Relaxed structures from a DFT study of Sc on Nb's site in LiNbO3 (R3c)

They can include metastable forms and reference structures, such as a clean host or a free molecule. Learned potentials proposed many of the starting structures, and made any amorphous part.

A periodic cell (Li16Nb15O48Sc, charge -2), relaxed in r2SCAN with forces of up to 0.26 eV/Å left:
80
Lattice="-5.1376 -8.8986 0 -10.2753 0 0 -5.1376 -2.9662 -9.2559" pbc="T T T"
Li -15.438 -11.823 -9.254
Li -5.147 -2.967 -9.165
Nb -17.987 -10.371 -8.552
Nb -15.407 -5.941 -8.553
Nb -12.856 -10.382 -8.55
Nb -10.277 -5.93 -8.536
O -14.541 -10.553 -7.674
O -9.373 -10.517 -7.708
O -17.285 -8.834 -7.669
O -12.169 -8.83 -7.677
O -14.426 -7.315 -7.668
O -9.305 -7.306 -7.658
O -11.958 -6.09 -7.66
O -6.826 -6.126 -7.686
O -14.704 -4.428 -7.705
O -9.575 -4.4 -7.657
O -6.765 -2.855 -7.706
O -11.843 -2.843 -7.676
Li -15.412 -8.901 -6.94
Li -10.301 -8.949 -6.895
Li -7.647 -4.45 -6.912
Li -12.883 -4.386 -6.907
Sc -5.14 -2.966 -6.284
Nb -12.839 -7.402 -6.23
Nb -7.718 -7.411 -6.23
Nb -10.275 -2.976 -6.228
O -13.838 -8.78 -5.351
O -11.175 -7.555 -5.354
O -8.429 -5.898 -5.358
O -11.23 -4.349 -5.355
O -16.105 -10.326 -5.348
O -10.982 -10.225 -5.334
O -8.668 -8.788 -5.345
O -16.309 -7.588 -5.344
O -13.559 -5.901 -5.338
O -6.209 -4.402 -5.338
O -13.638 -3.175 -5.341
O -8.611 -3.108 -5.336
Li -12.858 -1.508 -4.672
Li -12.822 -10.369 -4.649
Li -10.278 -5.933 -4.564
Li -5.16 -5.911 -4.642
Nb -10.315 -8.985 -3.961
Nb -12.897 -4.374 -3.96
Nb -7.618 -4.436 -3.963
Nb -15.414 -8.896 -3.923
O -9.609 -7.374 -3.079
O -11.86 -5.791 -3.075
O -9.363 -4.642 -3.077
O -11.973 -9.059 -3.005
O -6.812 -9.065 -3.03
O -14.722 -7.366 -3.03
O -6.723 -5.831 -3.005
O -4.26 -4.619 -3.019
O -12.137 -2.906 -3.003
O -7.009 -2.902 -3.015
O -9.296 -1.365 -3.032
O -4.15 -1.384 -3.019
Li -12.812 -7.365 -2.313
Li -7.766 -7.407 -2.312
Li -10.251 -3.022 -2.307
Li -5.135 -2.968 -2.265
Nb -10.279 -5.937 -1.7
Nb -5.148 -5.938 -1.604
Nb -7.712 -1.473 -1.604
Nb -2.563 -1.48 -1.605
O -11.289 -7.283 -0.764
O -8.61 -6.136 -0.757
O -10.937 -4.39 -0.759
O -13.548 -8.853 -0.711
O -8.414 -8.848 -0.735
O -6.12 -7.305 -0.718
O -13.737 -6.091 -0.732
O -5.83 -4.393 -0.713
O -8.69 -2.861 -0.739
O -3.562 -2.847 -0.715
O -6.035 -1.654 -0.709
O -11.173 -1.648 -0.712
Li -7.731 -4.482 -0.009
Li -12.808 -4.448 -0.006

A periodic cell (Li16Nb15O48Sc), relaxed in r2SCAN with forces of up to 0.14 eV/Å left:
80
Lattice="-5.1376 -8.8986 0 -10.2753 0 0 -5.1376 -2.9662 -9.2559" pbc="T T T"
Li -12.828 -7.38 -9.224
Li -7.7 -7.412 -9.236
Nb -17.732 -10.344 -8.66
Nb -15.444 -5.961 -8.564
Nb -12.843 -10.353 -8.522
Nb -10.261 -5.949 -8.53
O -11.714 -2.872 -7.755
O -17.237 -8.831 -7.653
O -14.426 -7.306 -7.666
O -9.307 -7.338 -7.656
O -11.968 -6.087 -7.686
O -6.867 -6.13 -7.703
O -14.8 -4.431 -7.736
O -6.762 -2.873 -7.737
O -14.494 -10.536 -7.638
O -12.146 -8.818 -7.625
O -9.572 -4.419 -7.646
O -9.016 -10.699 -7.247
Li -12.929 -4.345 -7.046
Li -15.376 -8.88 -6.88
Li -7.735 -4.497 -6.95
Li -10.269 -8.913 -6.793
Sc -5.358 -3.011 -6.281
Nb -12.852 -7.352 -6.244
Nb -7.713 -7.396 -6.22
Nb -10.286 -2.972 -6.226
O -13.652 -2.552 -6.047
O -16.057 -10.301 -5.357
O -8.43 -5.879 -5.356
O -13.561 -5.725 -5.404
O -11.046 -10.201 -5.317
O -13.845 -8.697 -5.334
O -8.721 -8.713 -5.317
O -16.318 -7.579 -5.325
O -11.219 -7.507 -5.32
O -6.2 -4.474 -5.264
O -11.331 -4.291 -5.326
O -8.613 -3.145 -5.341
Li -17.955 -10.294 -4.695
Li -12.883 -10.346 -4.612
Li -10.205 -5.971 -4.615
Li -15.405 -5.943 -4.612
Nb -10.363 -8.985 -3.952
Nb -7.619 -4.451 -3.954
Nb -15.416 -8.886 -3.911
Nb -12.804 -4.583 -3.857
O -12.249 -2.904 -3.161
O -6.826 -9.078 -3.052
O -9.643 -7.351 -3.053
O -9.432 -4.653 -3.081
O -4.255 -4.616 -3.056
O -11.999 -9.067 -2.972
O -14.725 -7.334 -3.028
O -7.046 -2.914 -3.009
O -4.186 -1.386 -3.033
O -9.298 -1.344 -3.022
O -11.93 -5.897 -2.943
O -6.756 -5.836 -2.941
Li -7.756 -7.476 -2.36
Li -12.882 -7.487 -2.286
Li -10.307 -2.965 -2.335
Li -5.151 -2.99 -2.267
Nb -10.132 -5.898 -1.686
Nb -5.17 -5.959 -1.586
Nb -7.722 -1.49 -1.571
Nb -2.611 -1.491 -1.637
O -10.978 -4.455 -0.761
O -11.194 -1.739 -0.808
O -8.377 -8.839 -0.748
O -11.179 -7.327 -0.73
O -6.073 -7.325 -0.663
O -8.529 -6.099 -0.721
O -5.814 -4.404 -0.713
O -8.715 -2.878 -0.741
O -3.58 -2.86 -0.728
O -6.038 -1.687 -0.715
O -13.542 -8.855 -0.649
O -13.763 -6.17 -0.622
Li -10.317 -0.138 -0.008
Li -5.092 -0.055 -0.006

A periodic cell (Li16Nb15O48Sc, charge +2), relaxed in r2SCAN with forces of up to 0.49 eV/Å left:
80
Lattice="-5.1376 -8.8986 0 -10.2753 0 0 -5.1376 -2.9662 -9.2559" pbc="T T T"
Li -12.838 -7.396 -9.2
Li -7.686 -7.281 -9.211
Nb -17.814 -10.132 -8.904
Nb -12.902 -10.384 -8.499
Nb -15.418 -5.974 -8.539
Nb -10.296 -5.965 -8.541
O -14.597 -10.596 -7.655
O -17.284 -8.824 -7.664
O -11.99 -6.178 -7.695
O -6.851 -6.123 -7.693
O -14.75 -4.433 -7.695
O -6.83 -2.917 -7.689
O -12.174 -8.884 -7.585
O -14.436 -7.326 -7.634
O -9.304 -7.283 -7.636
O -9.774 -4.329 -7.646
O -9.164 -10.564 -7.465
O -12.279 -2.801 -7.385
Li -12.924 -4.641 -7.053
Li -7.802 -4.536 -6.992
Li -15.427 -8.899 -6.891
Li -10.281 -8.869 -6.787
O -13.348 -2.272 -6.503
Sc -5.364 -3.039 -6.372
Nb -12.849 -7.414 -6.217
Nb -7.693 -7.39 -6.205
Nb -10.247 -2.971 -6.145
O -13.514 -5.756 -5.384
O -8.417 -5.843 -5.372
O -16.082 -10.296 -5.341
O -10.922 -10.28 -5.309
O -13.835 -8.75 -5.303
O -8.69 -8.718 -5.304
O -16.303 -7.578 -5.32
O -11.202 -7.564 -5.32
O -11.349 -4.274 -5.29
O -8.606 -3.118 -5.284
O -6.165 -4.443 -5.245
Li -15.358 -5.942 -4.658
Li -12.799 -10.344 -4.576
Li -10.194 -6.015 -4.644
Li -7.612 -10.194 -4.542
Nb -7.59 -4.44 -3.967
Nb -10.317 -9.009 -3.943
Nb -15.399 -8.896 -3.9
Nb -12.787 -4.614 -3.805
O -9.41 -4.653 -3.059
O -4.263 -4.614 -3.082
O -12.229 -2.929 -3.113
O -11.98 -9.126 -3.012
O -6.811 -9.093 -3.042
O -9.646 -7.37 -3.027
O -14.732 -7.329 -3.015
O -7.045 -2.933 -2.981
O -4.133 -1.397 -3.023
O -9.298 -1.348 -2.995
O -11.912 -5.94 -2.896
O -6.783 -5.875 -2.933
Li -12.888 -7.551 -2.483
Li -7.789 -7.534 -2.354
Li -10.287 -2.955 -2.315
Li -5.129 -2.98 -2.289
Nb -10.094 -5.871 -1.705
Nb -5.274 -5.957 -1.641
Nb -7.727 -1.489 -1.562
Nb -2.566 -1.508 -1.616
O -8.326 -8.826 -0.753
O -11.162 -1.749 -0.777
O -13.522 -8.798 -0.69
O -11.131 -7.387 -0.655
O -8.521 -6.122 -0.697
O -13.728 -6.025 -0.716
O -10.963 -4.48 -0.723
O -5.814 -4.387 -0.726
O -8.705 -2.874 -0.713
O -3.589 -2.814 -0.68
O -6.056 -1.654 -0.689
O -6.03 -7.296 -0.583
Li -10.275 -0.126 -0.065
Li -4.993 -0.103 -0.115

A periodic cell (Li16Nb15O48Sc, charge +2, atomic moments summing to 1.7 μB), relaxed in r2SCAN with forces of up to 0.21 eV/Å left:
80
Lattice="-5.1376 -8.8986 0 -10.2753 0 0 -5.1376 -2.9662 -9.2559" pbc="T T T"
Li -10.3 -2.97 -9.251
Li -12.786 -7.392 -9.242
Li -7.737 -7.426 -9.244
Nb -18.012 -10.364 -8.571
Nb -15.375 -6.002 -8.588
Nb -10.257 -5.922 -8.572
Nb -12.886 -10.362 -8.534
O -9.443 -10.533 -7.77
O -14.487 -4.514 -7.8
O -14.572 -10.538 -7.653
O -17.314 -8.822 -7.668
O -14.393 -7.351 -7.676
O -9.226 -7.255 -7.673
O -11.917 -6.215 -7.675
O -6.9 -2.948 -7.729
O -11.914 -2.824 -7.66
O -12.119 -8.918 -7.577
O -6.723 -6.037 -7.587
O -9.687 -4.377 -7.642
Li -10.215 -8.814 -7.083
Li -12.685 -4.558 -7.071
Li -15.425 -8.891 -6.92
Li -7.874 -4.473 -6.929
Sc -5.212 -3.189 -6.781
Nb -12.85 -7.427 -6.224
Nb -7.675 -7.417 -6.248
Nb -10.328 -2.895 -6.238
O -13.511 -5.836 -5.373
O -8.385 -5.85 -5.379
O -6.169 -4.478 -5.363
O -11.454 -4.233 -5.375
O -16.143 -10.279 -5.341
O -13.844 -8.788 -5.345
O -8.718 -8.74 -5.328
O -11.173 -7.682 -5.329
O -16.302 -7.581 -5.329
O -8.688 -3.163 -5.337
O -3.949 -2.549 -5.167
O -5.156 -1.969 -5.044
Li -10.284 -5.887 -4.689
Li -15.369 -5.953 -4.577
Li -7.899 -1.522 -4.513
Li -7.628 -10.246 -4.448
Nb -15.405 -8.87 -3.909
Nb -7.778 -4.502 -3.894
Nb -10.18 -8.795 -3.841
Nb -12.789 -4.548 -3.844
O -11.91 -9.169 -3.148
O -9.48 -4.638 -3.061
O -4.286 -4.616 -3.128
O -12.226 -2.918 -3.051
O -7.004 -2.93 -3.139
O -9.278 -1.361 -3.057
O -6.782 -9.079 -2.998
O -14.718 -7.342 -3.027
O -9.534 -7.294 -2.978
O -11.868 -5.888 -2.995
O -6.766 -5.822 -3.002
O -4.112 -1.25 -2.898
Li -12.842 -7.492 -2.29
Li -5.116 -2.951 -2.346
Li -10.303 -2.934 -2.346
Li -7.653 -7.432 -2.243
Nb -5.149 -5.907 -1.615
Nb -7.686 -1.522 -1.64
Nb -10.254 -5.918 -1.541
Nb -2.557 -1.466 -1.544
O -13.471 -8.84 -0.801
O -8.664 -2.911 -0.809
O -8.398 -8.808 -0.722
O -11.259 -7.299 -0.728
O -6.15 -7.253 -0.723
O -13.739 -6.091 -0.747
O -8.596 -6.062 -0.667
O -11.003 -4.384 -0.717
O -5.806 -4.367 -0.747
O -3.532 -2.851 -0.688
O -11.119 -1.671 -0.736
O -6.025 -1.672 -0.737
Li -15.375 -8.862 -0.376

A periodic cell (Li16Nb15O48Sc, charge +4, atomic moments summing to 1.7 μB), relaxed in r2SCAN with forces of up to 0.35 eV/Å left:
80
Lattice="-5.1376 -8.8986 0 -10.2753 0 0 -5.1376 -2.9662 -9.2559" pbc="T T T"
Nb -17.963 -10.37 -8.579
Nb -15.408 -5.963 -8.568
Nb -10.276 -5.896 -8.591
Nb -12.85 -10.379 -8.515
O -14.555 -10.569 -7.677
O -9.404 -10.542 -7.74
O -17.318 -8.831 -7.651
O -14.438 -7.353 -7.669
O -9.215 -7.235 -7.736
O -11.956 -6.208 -7.732
O -14.542 -4.473 -7.746
O -6.834 -2.931 -7.663
O -11.893 -2.841 -7.677
O -6.75 -6.034 -7.568
O -9.671 -4.39 -7.645
O -12.12 -8.948 -7.501
Li -10.188 -8.825 -7.325
Li -12.684 -4.538 -7.092
Li -15.457 -8.931 -6.929
Li -7.861 -4.447 -6.946
Sc -5.132 -3.117 -6.688
Nb -12.969 -7.373 -6.298
Nb -7.708 -7.395 -6.286
Nb -10.305 -2.905 -6.261
O -16.09 -10.265 -5.376
O -8.881 -8.787 -5.425
O -8.392 -5.865 -5.365
O -13.561 -5.815 -5.388
O -11.464 -4.213 -5.38
O -13.841 -8.739 -5.321
O -16.374 -7.611 -5.32
O -11.199 -7.365 -5.336
O -6.112 -4.387 -5.268
O -8.686 -3.198 -5.331
O -3.664 -2.76 -5.065
Li -10.274 -5.646 -4.784
Li -17.853 -10.143 -4.66
Li -15.41 -5.97 -4.57
Li -7.936 -1.532 -4.53
O -4.657 -2.369 -4.17
Nb -10.337 -8.456 -4.057
Nb -15.425 -8.881 -3.912
Nb -12.794 -4.555 -3.853
Nb -7.779 -4.525 -3.867
O -4.186 -1.405 -3.301
O -11.865 -9.201 -3.244
O -6.86 -9.134 -3.056
O -4.285 -4.668 -3.094
O -7.041 -2.959 -3.088
O -9.286 -1.357 -3.061
O -14.744 -7.363 -3.026
O -11.854 -5.888 -3
O -6.777 -5.853 -2.994
O -9.493 -4.655 -3.044
O -12.216 -2.951 -2.992
O -9.511 -7.313 -2.92
Li -10.259 -2.96 -2.389
Li -12.878 -7.45 -2.262
Li -7.655 -7.472 -2.23
Li -5.234 -3.131 -2.176
Nb -5.159 -5.951 -1.608
Nb -7.698 -1.51 -1.65
Nb -2.468 -1.487 -1.555
Nb -10.251 -5.877 -1.507
O -8.411 -8.858 -0.786
O -13.461 -8.832 -0.812
O -8.7 -2.857 -0.772
O -3.597 -2.822 -0.795
O -6.018 -1.673 -0.778
O -11.266 -7.283 -0.739
O -6.164 -7.299 -0.699
O -13.756 -6.115 -0.734
O -5.819 -4.402 -0.748
O -11.014 -4.349 -0.688
O -11.125 -1.617 -0.666
O -8.603 -6.063 -0.632
Li -15.333 -8.837 -0.231
Li -10.279 -8.892 -0.055
Li -7.657 -4.398 -0.056
Li -2.654 -4.449 -0.063

A periodic cell (Li16Nb15O48Sc, charge -1, atomic moments summing to 0.8 μB), relaxed in r2SCAN with forces of up to 0.27 eV/Å left:
80
Lattice="-5.1376 -8.8986 0 -10.2753 0 0 -5.1376 -2.9662 -9.2559" pbc="T T T"
Li -10.269 -11.847 -9.234
Li -17.97 -7.412 -9.249
Nb -17.975 -10.37 -8.561
Nb -12.851 -10.405 -8.552
Nb -15.409 -5.95 -8.554
Nb -10.269 -5.922 -8.543
O -14.534 -10.565 -7.676
O -9.37 -10.53 -7.711
O -12.143 -8.868 -7.66
O -17.29 -8.834 -7.67
O -14.421 -7.331 -7.671
O -9.283 -7.298 -7.672
O -11.942 -6.13 -7.658
O -6.809 -6.124 -7.671
O -14.65 -4.449 -7.723
O -9.575 -4.401 -7.662
O -6.755 -2.874 -7.716
O -11.842 -2.848 -7.688
Li -10.242 -8.907 -6.974
Li -15.428 -8.917 -6.941
Li -7.671 -4.453 -6.911
Li -12.818 -4.441 -6.925
Sc -5.093 -3.058 -6.373
Nb -12.866 -7.435 -6.247
Nb -7.722 -7.417 -6.23
Nb -10.283 -2.968 -6.233
O -16.115 -10.323 -5.356
O -13.854 -8.794 -5.352
O -8.709 -8.798 -5.359
O -11.169 -7.667 -5.361
O -8.43 -5.905 -5.357
O -11.247 -4.351 -5.375
O -11.059 -10.295 -5.306
O -16.316 -7.591 -5.344
O -13.53 -5.926 -5.346
O -6.209 -4.4 -5.345
O -13.663 -3.193 -5.319
O -8.629 -3.124 -5.329
Li -12.868 -1.508 -4.674
Li -10.273 -5.915 -4.578
Li -5.149 -5.92 -4.63
Li -7.765 -1.482 -4.585
Nb -12.886 -4.374 -3.96
Nb -7.609 -4.433 -3.972
Nb -15.43 -8.892 -3.92
Nb -10.271 -8.87 -3.886
O -11.827 -5.799 -3.08
O -9.358 -4.649 -3.068
O -4.181 -1.388 -3.053
O -11.948 -9.051 -3.008
O -6.835 -9.074 -3.045
O -14.732 -7.369 -3.035
O -9.548 -7.348 -3.047
O -6.722 -5.821 -3.004
O -4.252 -4.64 -3.027
O -12.139 -2.902 -3.005
O -7.005 -2.875 -3.047
O -9.297 -1.356 -3.03
Li -12.819 -7.363 -2.31
Li -7.712 -7.394 -2.28
Li -10.241 -2.998 -2.336
Li -5.139 -2.979 -2.284
Nb -10.283 -5.877 -1.661
Nb -5.14 -5.93 -1.604
Nb -7.713 -1.477 -1.601
Nb -2.554 -1.485 -1.607
O -8.414 -8.842 -0.758
O -11.274 -7.267 -0.765
O -8.696 -2.868 -0.752
O -13.536 -8.842 -0.732
O -6.127 -7.301 -0.729
O -13.734 -6.096 -0.732
O -8.62 -6.117 -0.73
O -10.968 -4.354 -0.747
O -5.823 -4.387 -0.724
O -3.565 -2.843 -0.728
O -6.04 -1.659 -0.708
O -11.176 -1.637 -0.702
Li -10.293 -8.863 -0.008
Li -7.705 -4.476 -0.012

A periodic cell (Li16Nb15O48Sc, charge +3, atomic moments summing to 2.5 μB), relaxed in r2SCAN with forces of up to 0.16 eV/Å left:
80
Lattice="-5.1376 -8.8986 0 -10.2753 0 0 -5.1376 -2.9662 -9.2559" pbc="T T T"
Li -7.758 -7.437 -9.236
Nb -18.015 -10.365 -8.561
Nb -12.891 -10.364 -8.553
Nb -15.388 -5.974 -8.571
Nb -10.267 -5.916 -8.575
O -14.524 -4.488 -7.762
O -6.904 -2.964 -7.753
O -14.575 -10.55 -7.675
O -9.437 -10.499 -7.709
O -17.317 -8.817 -7.665
O -14.405 -7.348 -7.673
O -9.228 -7.242 -7.674
O -11.933 -6.215 -7.686
O -11.92 -2.822 -7.66
O -12.131 -8.945 -7.559
O -6.731 -6.041 -7.568
O -9.695 -4.375 -7.65
Li -10.227 -8.787 -7.134
Li -12.698 -4.545 -7.068
Li -7.887 -4.48 -6.954
Li -15.44 -8.908 -6.928
Sc -5.229 -3.139 -6.77
Nb -12.9 -7.415 -6.256
Nb -7.688 -7.426 -6.25
Nb -10.322 -2.894 -6.248
O -16.12 -10.271 -5.351
O -11.16 -7.617 -5.354
O -8.391 -5.864 -5.369
O -13.52 -5.841 -5.364
O -11.45 -4.229 -5.374
O -13.835 -8.779 -5.344
O -8.757 -8.791 -5.344
O -16.321 -7.587 -5.327
O -6.153 -4.446 -5.347
O -8.684 -3.172 -5.346
O -3.712 -2.773 -5.21
Li -10.296 -5.798 -4.76
O -4.836 -2.266 -4.751
Li -15.389 -5.951 -4.575
Li -7.575 -10.232 -4.476
Li -7.918 -1.529 -4.511
Nb -15.405 -8.864 -3.906
Nb -10.232 -8.645 -3.913
Nb -12.793 -4.551 -3.85
Nb -7.784 -4.508 -3.89
O -11.902 -9.161 -3.181
O -4.277 -4.623 -3.107
O -7.006 -2.925 -3.145
O -9.276 -1.354 -3.051
O -6.785 -9.093 -3.008
O -14.721 -7.343 -3.022
O -9.532 -7.263 -2.969
O -11.862 -5.882 -2.998
O -6.765 -5.823 -3.005
O -9.478 -4.627 -3.046
O -12.241 -2.899 -3.049
O -4.175 -1.227 -2.903
Li -10.276 -2.927 -2.351
Li -12.858 -7.472 -2.271
Li -5.156 -2.981 -2.304
Li -7.638 -7.448 -2.246
Nb -5.153 -5.908 -1.613
Nb -7.687 -1.51 -1.643
Nb -2.528 -1.512 -1.552
Nb -10.277 -5.88 -1.519
O -13.468 -8.835 -0.792
O -8.426 -8.844 -0.781
O -8.674 -2.882 -0.79
O -11.264 -7.278 -0.724
O -6.168 -7.263 -0.73
O -13.755 -6.101 -0.734
O -8.608 -6.062 -0.667
O -11.023 -4.354 -0.7
O -5.817 -4.369 -0.747
O -3.537 -2.864 -0.697
O -11.115 -1.652 -0.718
O -6.025 -1.675 -0.747
Li -15.377 -8.852 -0.429
Li -7.66 -4.41 -0.016
Li -5.169 -0.004 -0.009

A periodic cell (Li16Nb15O48Sc, charge +2), relaxed in r2SCAN with forces of up to 0.54 eV/Å left:
80
Lattice="-5.1376 -8.8986 0 -10.2753 0 0 -5.1376 -2.9662 -9.2559" pbc="T T T"
Li -7.9 -7.519 -9.236
Li -12.802 -7.378 -9.207
Nb -15.605 -6.299 -8.836
Nb -17.692 -10.38 -8.716
Nb -12.832 -10.365 -8.56
Nb -10.236 -5.935 -8.574
O -6.732 -2.903 -7.775
O -14.49 -10.537 -7.665
O -17.306 -8.872 -7.66
O -12.156 -8.838 -7.654
O -14.457 -7.277 -7.691
O -9.263 -7.323 -7.688
O -11.93 -6.165 -7.717
O -6.793 -6.102 -7.656
O -9.569 -4.423 -7.655
O -11.687 -2.855 -7.742
O -9.157 -11.008 -7.495
Li -12.428 -4.522 -6.978
Li -7.724 -4.536 -7.006
Li -15.401 -8.886 -6.87
Li -10.348 -8.74 -6.787
O -13.966 -3.364 -6.777
Nb -12.856 -7.378 -6.249
Nb -7.748 -7.419 -6.212
Nb -10.205 -2.926 -6.236
Sc -5.617 -2.855 -6.11
O -13.542 -5.756 -5.462
O -8.756 -8.781 -5.371
O -13.872 -8.713 -5.356
O -11.288 -4.265 -5.377
O -8.538 -3.118 -5.355
O -13.847 -2.979 -5.355
O -16.063 -10.321 -5.344
O -11.191 -10.075 -5.295
O -16.342 -7.613 -5.335
O -11.215 -7.496 -5.334
O -8.455 -5.9 -5.34
O -6.209 -4.51 -5.285
Li -10.296 -5.888 -4.774
Li -15.387 -5.96 -4.706
Li -7.67 -10.298 -4.634
Li -12.966 -10.299 -4.534
Nb -7.608 -4.491 -3.958
Nb -10.364 -8.992 -3.931
Nb -15.415 -8.858 -3.925
Nb -12.849 -4.513 -3.924
O -9.542 -7.363 -3.079
O -11.89 -5.856 -3.064
O -9.439 -4.606 -3.058
O -12.208 -2.914 -3.098
O -6.811 -9.124 -3.041
O -14.727 -7.331 -3.046
O -6.775 -5.859 -2.956
O -4.251 -4.646 -3.046
O -7.06 -2.938 -2.992
O -4.182 -1.388 -3.047
O -9.263 -1.331 -3.042
O -11.963 -9.042 -2.925
Li -10.296 -2.919 -2.762
Li -7.651 -7.516 -2.314
Li -12.879 -7.435 -2.347
Li -5.15 -2.99 -2.277
Nb -10.099 -6.006 -1.851
Nb -5.164 -5.939 -1.612
Nb -7.729 -1.501 -1.569
Nb -2.566 -1.501 -1.615
O -8.388 -8.851 -0.773
O -11.197 -7.339 -0.797
O -11.151 -4.583 -0.75
O -3.566 -2.878 -0.75
O -13.543 -8.874 -0.667
O -6.144 -7.313 -0.732
O -8.6 -6.084 -0.724
O -5.811 -4.4 -0.738
O -11.18 -1.695 -0.665
O -6.041 -1.688 -0.714
O -13.805 -6.219 -0.624
O -8.759 -2.8 -0.595
Li -5.196 -8.886 -0.106
Li -5.071 -0.067 -0.02

A periodic cell (Li16Nb15O48Sc, charge +1, atomic moments summing to 0.8 μB), relaxed in r2SCAN with forces of up to 0.34 eV/Å left:
80
Lattice="-5.1376 -8.8986 0 -10.2753 0 0 -5.1376 -2.9662 -9.2559" pbc="T T T"
Li -12.82 -7.378 -9.219
Li -7.696 -7.412 -9.226
Li -10.19 -3.072 -9.247
Nb -17.635 -10.338 -8.752
Nb -12.867 -10.344 -8.534
Nb -10.258 -5.966 -8.537
Nb -15.437 -5.935 -8.544
O -14.525 -10.542 -7.654
O -17.264 -8.859 -7.655
O -14.435 -7.293 -7.652
O -11.965 -6.129 -7.692
O -6.858 -6.14 -7.694
O -14.782 -4.403 -7.684
O -11.765 -2.881 -7.734
O -6.814 -2.897 -7.74
O -12.169 -8.831 -7.618
O -9.304 -7.341 -7.65
O -9.603 -4.42 -7.649
O -9.065 -10.69 -7.255
Li -12.847 -4.463 -7.13
Li -7.785 -4.527 -6.959
Li -15.392 -8.879 -6.872
Li -10.366 -8.788 -6.756
Sc -5.47 -3.02 -6.295
Nb -12.874 -7.356 -6.233
Nb -7.713 -7.407 -6.216
Nb -10.285 -2.965 -6.222
O -13.712 -2.349 -6.123
O -8.43 -5.885 -5.353
O -13.556 -5.729 -5.393
O -16.061 -10.302 -5.35
O -11.024 -10.212 -5.317
O -13.847 -8.715 -5.327
O -8.718 -8.73 -5.316
O -16.318 -7.592 -5.328
O -11.224 -7.527 -5.331
O -6.206 -4.492 -5.259
O -11.38 -4.271 -5.348
O -8.615 -3.152 -5.347
Li -10.219 -5.973 -4.652
Li -12.871 -10.352 -4.598
Li -7.607 -10.218 -4.559
Li -15.401 -5.95 -4.604
Nb -10.347 -8.978 -3.934
Nb -15.403 -8.885 -3.907
Nb -7.606 -4.465 -3.944
Nb -12.795 -4.595 -3.837
O -12.243 -2.905 -3.153
O -6.816 -9.096 -3.05
O -9.633 -7.348 -3.067
O -9.441 -4.626 -3.096
O -4.25 -4.622 -3.057
O -11.991 -9.076 -2.971
O -14.729 -7.331 -3.029
O -7.05 -2.919 -3.005
O -4.168 -1.393 -3.036
O -9.289 -1.339 -3.007
O -11.908 -5.908 -2.933
O -6.755 -5.842 -2.931
Li -7.746 -7.488 -2.357
Li -12.895 -7.489 -2.348
Li -5.151 -2.997 -2.278
Li -10.307 -2.931 -2.339
Nb -10.099 -5.84 -1.722
Nb -5.153 -5.967 -1.571
Nb -7.716 -1.492 -1.568
Nb -2.608 -1.501 -1.624
O -8.373 -8.838 -0.759
O -11.109 -7.354 -0.755
O -11.188 -1.739 -0.786
O -8.522 -6.093 -0.728
O -10.963 -4.466 -0.738
O -5.808 -4.409 -0.718
O -8.717 -2.865 -0.72
O -3.574 -2.868 -0.719
O -6.037 -1.695 -0.712
O -13.526 -8.846 -0.627
O -6.061 -7.324 -0.638
O -13.737 -6.176 -0.642
Li -10.322 -0.126 -0.061

A periodic cell (Li16Nb15O48Sc, charge +3, atomic moments summing to 2.5 μB), relaxed in r2SCAN with forces of up to 0.28 eV/Å left:
80
Lattice="-5.1376 -8.8986 0 -10.2753 0 0 -5.1376 -2.9662 -9.2559" pbc="T T T"
Li -12.809 -7.373 -9.211
Li -7.724 -7.346 -9.212
Nb -17.696 -10.242 -8.86
Nb -10.285 -5.96 -8.554
Nb -12.886 -10.383 -8.506
Nb -15.425 -5.961 -8.542
O -17.294 -8.857 -7.651
O -9.273 -7.284 -7.655
O -11.963 -6.198 -7.678
O -6.829 -6.125 -7.667
O -14.715 -4.408 -7.712
O -9.71 -4.365 -7.653
O -6.851 -2.968 -7.726
O -14.56 -10.577 -7.649
O -14.423 -7.312 -7.635
O -11.929 -2.884 -7.626
O -12.138 -8.926 -7.538
O -9.189 -10.551 -7.404
Li -12.828 -4.562 -7.092
Li -7.862 -4.551 -6.989
Li -15.417 -8.904 -6.877
Li -10.303 -8.721 -6.823
Sc -5.43 -3.168 -6.412
O -13.665 -2.235 -6.403
Nb -12.886 -7.403 -6.216
Nb -7.703 -7.397 -6.202
Nb -10.268 -2.962 -6.173
O -13.519 -5.775 -5.365
O -16.099 -10.306 -5.341
O -11.062 -10.338 -5.28
O -13.854 -8.752 -5.311
O -8.738 -8.741 -5.337
O -16.315 -7.594 -5.324
O -11.2 -7.614 -5.319
O -8.422 -5.87 -5.343
O -11.376 -4.275 -5.318
O -8.61 -3.155 -5.312
O -6.152 -4.497 -5.23
Li -10.231 -5.939 -4.686
Li -15.366 -5.974 -4.589
Li -7.646 -10.215 -4.524
Li -7.782 -1.464 -4.53
Nb -7.589 -4.455 -3.951
Nb -15.423 -8.889 -3.902
Nb -10.291 -8.844 -3.862
Nb -12.772 -4.616 -3.799
O -9.42 -4.614 -3.058
O -4.238 -4.632 -3.052
O -12.243 -2.911 -3.134
O -4.187 -1.401 -3.105
O -11.956 -9.074 -2.986
O -6.834 -9.096 -3.049
O -14.749 -7.334 -3.02
O -9.557 -7.331 -3.013
O -7.04 -2.904 -3.014
O -9.288 -1.329 -2.996
O -11.859 -5.927 -2.902
O -6.766 -5.846 -2.914
Li -12.914 -7.5 -2.428
Li -7.71 -7.497 -2.301
Li -5.143 -2.992 -2.303
Li -10.294 -2.902 -2.348
Nb -10.078 -5.787 -1.675
Nb -5.206 -5.96 -1.596
Nb -7.714 -1.491 -1.571
Nb -2.588 -1.509 -1.629
O -8.352 -8.829 -0.777
O -11.192 -1.748 -0.771
O -13.514 -8.818 -0.663
O -11.081 -7.357 -0.718
O -13.708 -6.119 -0.686
O -8.519 -6.086 -0.67
O -10.984 -4.448 -0.699
O -5.812 -4.396 -0.718
O -8.714 -2.866 -0.723
O -3.59 -2.835 -0.715
O -6.045 -1.668 -0.696
O -6.047 -7.309 -0.604
Li -10.291 -0.12 -0.164
Li -4.988 -0.119 -0.045
